According to OFR2, rock salt neptunium monophosphide has a N(E) within ~0.2 eV of EF of 2.020 states/eV per atom, a ⟨vF⟩ of 1.115 10⁵ m/s, a near-EF spin polarization of 83.21 % and a maximum local spin moment of 3.516 Bohr magnetons. When it is measured, the ordered moment is 2.2 μB (for Np).
According to HSE06, Ni6AlTe2 (I4mm) (remark: doubtful: the average over energy may be far from the value at the Fermi level itself, and can even change the other way) has a N(E) within ~0.2 eV of EF of 0.284 states/eV per atom.
At the vdW-DF2 level, MoTiSSe3 (Pm, #6) shows a N(E) within ~0.2 eV of EF of 0.627 states/eV per atom.
According to HSE06, Ni8Mg (I4/mmm, #139) has a N(E) within ~0.2 eV of EF of 0.217 states/eV per atom, a near-EF spin polarization of -0.92 % and a maximum local spin moment of 0.799 Bohr magnetons.
According to LDA, Be5Fe (F-43m, #216) (uniaxial strain ∥ [001]: +3%) has a N(E) within ~0.2 eV of EF of 0.560 states/eV per atom, a near-EF spin polarization of -41.26 %, a maximum local spin moment of 1.055 Bohr magnetons, a MAE (positive for easy axis) of 0.003 meV per atom, a MAE density (easy axis if positive) of 0.064 MJ/m³ and a local orbital moment on the most magnetic species of 0.108 Bohr magnetons.
At the r²SCAN level, CsLiIn4Bi2 (P3m1, #156) shows a N(E) within ~0.2 eV of EF of 0.325 states/eV per atom.
According to PBEsol, Mn4GaSi3 (R3, #146) has a N(E) within ~0.2 eV of EF of 0.651 states/eV per atom, a near-EF spin polarization of -30.08 % and a maximum local spin moment of 1.367 Bohr magnetons.
At the AM05 level, MgZnMo2As4 (P-3m1, #164) shows a N(E) within ~0.2 eV of EF of 0.280 states/eV per atom.